Simulation summary

| compound | system | theory | average volume per atom [Å³/atom] | lab value |
|---|---|---|---|---|
| full-Heusler MnFe2Si | -1.2% uniaxial strain along [111] | MACE-MPA-0 (machine-learned potential) | 10.8 | unstrained MnFe2Si (Fm-3m): volume = 10.92 Å³/atom (diffraction) |